Calculated properties

InB7N8 (No. 35)
functional: LDA
volume: 10 Å³/atom

SrAl2ZrO6 (R32), at 12 GPa
functional: PBEsol
calculated smallest direct gap: 3.676 eV

4H-SiC (P63mc), +1% uniaxial strain along [0001]
functional: r2SCAN
remark: without LO-TO splitting
highest zone-center phonon: 913 cm-1
measured: unstrained SiC (3-layer polytype, F-43m): highest zone-centre phonon 795 cm⁻¹ (Raman)

BiF3 (Pnma)
functional: r2SCAN+D3(BJ)
remark: doubtful
hole mass (harmonic mean over directions): 2.622 m_e

KAsO2 (potassium arsenite) (No. 57), +2% biaxial strain parallel to (100)
functional: PBE0@PBE
calculated band gap: 5.9 eV

AlB5N5P (No. 8)
functional: PET-MAD-S 1.6+D3(BJ) (machine-learned potential)
volume: 12 Å³/atom

Na (sodium) (No. 229)
functional: PBEsol
density of states within about 0.2 eV of the Fermi level: 0.457 states/eV per atom
mean Fermi velocity: 10.71 10⁵ m/s
shear modulus (Hill average): 2.82 GPa
Young's modulus (Hill average): 7.55 GPa
elastic constant C11: 8.83 GPa
elastic constant C12: 7.38 GPa
measured: shear modulus 2.53 GPa (bcc, 298 K), Young's modulus 6.8 GPa (bcc, 298 K), C11 7.59 GPa (single crystal, 298 K), C12 6.1 GPa (single crystal, 300 K)

WTiSi4 (No. 38)
functional: MACE-MPA-0 (machine-learned potential)
remark: doubtful: it relaxed to a cell whose proportions differ from the given one's by over 8%; without LO-TO splitting
highest zone-center phonon: 413 cm-1

RbSnI3 (Pm-3m)
functional: HSE06
calculated smallest direct gap: 0.683 eV

ZnPbF4 (No. 36)
functional: HSE06@PBE
calculated band gap: 6.2 eV

Co9WTa2 (No. 160), +1.5% uniaxial strain parallel to [0001]
functional: PBE
density of states within about 0.4 eV of the Fermi level: 0.957 states/eV per atom

gamma-copper(I) bromide
functional: PBE+U
volume: 25 Å³/atom
measured: volume 23.09 Å³/atom (diffraction)

L10 titanium aluminide, P = 3 GPa
functional: LDA
density of states within about 0.2 eV of the Fermi level: 0.905 states/eV per atom
mean Fermi velocity: 3.682 10⁵ m/s

VMnFe4 (P-6m2), +3% biaxial strain in the (0001) plane
functional: WC
remark: doubtful: the average over energy may be far from the value at the Fermi level itself, and can even change the other way
density of states within about 0.4 eV of the Fermi level: 1.218 states/eV per atom
spin polarisation near the Fermi level: -3.47 %

TaTiSi4 (F222), at 2.5 GPa
functional: PBE
density of states within about 0.2 eV of the Fermi level: 0.256 states/eV per atom

CeLaFe2Ge2 (P4mm)
functional: PET-OMat-S (machine-learned potential)
shear modulus (Hill average): 23.94 GPa
Young's modulus (Hill average): 63.68 GPa
elastic constant C11: 139.6 GPa
elastic constant C12: 45.64 GPa
elastic constant C13: 39.51 GPa
elastic constant C33: 68.57 GPa